First-principles data

* NiAs-type TiAs, (0001) biaxial strain, ε = +0.8%: DFT-r2SCAN atomic volume 17.8 Å3/atom
* monoclinic SnHg3Se2Te2 (C2/m, No. 12): MACE-MPA-0 (machine-learned potential) atomic volume 29.2 Å3/atom
* tetragonal InGaN2 (P-4m2, No. 115): GFN1-xTB (tight binding) atomic volume 14.8 Å3/atom
* trigonal Zn3S2Te (P3m1, No. 156): DFT-PBE atomic volume 23.1 Å3/atom
* rocksalt TiC: DFT (LDA) atomic volume 9.7 Å3/atom; vs experiment: volume = 10.13 Å³/atom (diffraction)
* rhombohedral NaBiF6 (R-3, No. 148): SevenNet-0 (machine-learned potential) atomic volume 17.8 Å3/atom; vs experiment: volume = 16.36 Å³/atom (diffraction)
* hexagonal PbS (P63mc, No. 186): AM05 atomic volume 31.8 Å3/atom; vs experiment: PbS (Fm-3m): volume = 26.06 Å³/atom (250 K, diffraction)
* WHfSi2O8 (Imm2): DFT-r2SCAN atomic volume 9.8 Å3/atom
* GaAl5Sb6 (Pm): PET-MAD-S 1.6+D3(BJ) (machine-learned potential) atomic volume 29.0 Å3/atom
* PdTiGe2 (Pmm2): DFT-PBEsol atomic volume 15.5 Å3/atom
* rhombohedral TaNbCN (R3m, No. 160): DFT-PBEsol atomic volume 10.8 Å3/atom
* FeNi (R-3m): PET-OMat-S (machine-learned potential) atomic volume 11.2 Å3/atom; vs experiment: FeNi (P4/mmm): volume = 11.49 Å³/atom (diffraction)